Computed values

PBEsol run on CuPt-ordered GaAs0.5Sb0.5 (space group R3m, No. 160), uniaxial [0001] strain of -1% finished: volume per atom = 25.5 Å^3/atom
PET-OMAD-S (machine-learned potential) run on NbTi3Si2Ge2 (space group Pmmm), -1% uniaxial strain along [001] finished: volume per atom = 15.2 Å^3/atom
PBE run on CrReS6 (space group P4/m), at 10 GPa finished: volume per atom = 18.1 Å^3/atom
PBEsol run on WSnO5 (space group Cc, No. 9), uniaxial [010] strain of -2% finished: volume per atom = 11.9 Å^3/atom
rev-vdW-DF2 run on Sn7CdO8 (space group Cm) finished: volume per atom = 17.4 Å^3/atom
PBE+U run on CrCuCaF6 (space group P-31c, No. 163) finished: volume per atom = 13.9 Å^3/atom
PBE run on B2 TlCl finished: volume per atom = 29.5 Å^3/atom; vs experiment: volume = 29.68 Å³/atom (diffraction)
PET-OMat-S (machine-learned potential) run on ordered AlP0.75Sb0.25 (space group Cm, No. 8) finished: volume per atom = 22.9 Å^3/atom
PBEsol run on RuPdSi (space group P-62m, No. 189), (0001) plane strained biaxially by -1% finished: volume per atom = 13.6 Å^3/atom
r2SCAN run on ordered PtSi0.75Ge0.25 (space group Pm, No. 6), (001) plane strained biaxially by +1.5% finished: volume per atom = 15.7 Å^3/atom
PBEsol run on L12 AlTi3 (space group Pm-3m, No. 221) finished: volume per atom = 16.1 Å^3/atom; vs experiment: AlTi3 (P63/mmc): volume = 16.72 Å³/atom (300 K, diffraction)
MACE-MPA-0 (machine-learned potential) run on SnAl2SrO6 (space group I-42m, No. 121) finished: volume per atom = 10.7 Å^3/atom